According to PBE, Nb<sub>Ti</sub> (next to 6 Se) in TiSeTe in P-6m2 (25% Nb) has a DOS within ~0.4 eV of E<sub>F</sub> of 0.722 states/eV per atom.
At the RPBE level, the (100) surface of Pt2GeSi in Pmn21 (3.6 Å film) shows a work function φ of 4.78 eV.
At the WC level, HfNi<sub>2</sub>Sb in P6<sub>3</sub>/mmc shows a DOS within ~0.2 eV of E<sub>F</sub> of 0.700 states/eV per atom.
According to PBE, ScIn<sub>2</sub>AlGa<sub>2</sub>N<sub>6</sub> in Cm has a cell volume per atom of 13.4 A^3/atom.
At the LDA level, NaTaS<sub>3</sub> in Pm-3m shows a length of lattice vector a of 4.747 angstrom, a density of 4.658 g/cm^3, a mean distance to the closest neighbouring atom of 2.570 angstrom and an average nearest-neighbor distance around S (CN = 2) of 2.374 angstrom.
Measurements on ZrTiTe4 (P2/m) find c = 6.55 Å (X-ray diffraction, on the paper's own axes). According to PBE+D3(BJ), ZrTiTe4 in P2/m has a length of lattice vector a of 6.426 angstrom, a lattice constant b of 3.773 angstrom, a unit-cell parameter c of 6.570 angstrom, a density of 6.770 g/cm^3, a mean distance to the closest neighbouring atom of 2.788 angstrom and a lattice angle β of the conventional cell of 90.14 degrees.
According to PBEsol, a zinc-blende Si<sub>0.5</sub>Ge<sub>0.5</sub>(110) slab in F-43m (5.9 Å film, hydrogen-capped) has a surface energy γ relative to the bulk crystal and gas-phase H<sub>2</sub> of 0.239 J m⁻².
At the rSCAN level, H<sub>i</sub><sup>0</sup> in niobium(IV) oxide (NbO<sub>2</sub>) in I4<sub>1</sub>/a (24-atom cell, O-rich) (remark: doubtful: it includes the strain energy of another functional's geometry) shows a formation energy E<sub>f</sub> of 1.04 eV.
At the SevenNet-0 (machine-learned potential) level, an ordered Ta<sub>0.5</sub>Nb<sub>0.5</sub>Al<sub>3</sub>(010) slab in C2/m (3.8 Å film) shows a specific surface energy of 1.78 J m⁻².
According to RPBE, ordered Hf<sub>0.5</sub>Zr<sub>0.5</sub>GeO<sub>4</sub> in I-4m2 has a hole conductivity effective mass (directional harmonic mean) of 2.496 mₑ.
According to PBE+D3(BJ), a neutral P vacancy (next to 4 In) in In3GaP3Sb in Pm (32-atom cell, from the pure elements) (remark: doubtful: it includes the strain energy of another functional's geometry) has a formation energy E<sub>f</sub> of 1.31 eV.
At the MACE-MPA-0 (machine-learned potential) level, Ga<sub>Si</sub> (next to 6 Co, 1 Ir and 6 Si) in Co<sub>3</sub>IrSi<sub>4</sub> in R3 (1 in 16) shows a substitution energy E<sub>sub</sub> of 0.52 eV.
At the PBE level, the (010) facet of scandium orthotantalate (ScTaO<sub>4</sub>) in C2/c (5.4 Å film) shows an EA of 2.73 eV.
According to PBE, a FeB-type hafnium monosilicide(010) slab in Pnma (5.7 Å film) has a DOS within ~0.2 eV of E<sub>F</sub> of 0.385 states/eV per atom.
According to PBE, V<sub>N</sub><sup>0</sup> (site 2 of 2) in Hf<sub>4</sub>AlN<sub>3</sub> in P6<sub>3</sub>/mmc (48-atom cell, from the pure elements) (remark: doubtful) has a formation energy E<sub>f</sub> of 3.44 eV.
At the PBE level, Sn5C4Ge in I-4 shows a density of 6.377 g/cm^3, a mean distance to the closest neighbouring atom of 2.260 angstrom, a length of lattice vector a of 8.363 angstrom, a unit-cell parameter c of 5.318 angstrom and an average nearest-neighbor distance around Sn (CN = 3) of 2.238 angstrom.
At the PBEsol level, V<sub>Sb</sub><sup>0</sup> (site 1 of 2) in Mg<sub>3</sub>Sb<sub>2</sub>P<sub>4</sub> in P-43m (36-atom cell, from the pure elements) shows a formation energy E<sub>f</sub> of -0.61 eV.
At the RPBE level, V<sub>Ta</sub><sup>0</sup> in ordered Ta<sub>0.5</sub>Nb<sub>0.5</sub>C in P4/mmm (32-atom cell) shows a DOS within ~0.4 eV of E<sub>F</sub> of 0.323 states/eV per atom.
According to SevenNet-l3i5+D3(BJ) (machine-learned potential), the (11-20) facet of lanthanum yttriate (LaYO<sub>3</sub>) in P3m1 (5.7 Å film) has a specific surface energy of 1.43 J m⁻².
According to PBE0@PBE, a sheet of Ge2TeSe in Pmc21 (2 layers) (remark: doubtful: the cells may differ in a second way, such as a distortion that only some of them made, so their differences needn't come from the stated change) has a calculated bandgap of 1.44 eV.
According to LDA, the (110) facet of β-brass (CuZn) in Pm-3m (8.4 Å film) (remark: doubtful: it includes the strain energy of another functional's geometry) has a specific surface energy of 1.99 J m⁻².
At the PBEsol level, Pt substituting for Co (site 2 of 2) in MgCo2 in P63/mmc (1 in 24) shows a substitution energy E<sub>sub</sub> of -1.06 eV.
At the PET-OMAD-S (machine-learned potential) level, Au2HgSiTe4 in I-42m shows a cell volume per atom of 30.5 A^3/atom.
According to PBE, CdSnAsP in I2<sub>1</sub>2<sub>1</sub>2<sub>1</sub> has an E<sub>f</sub> of -0.13 eV/atom.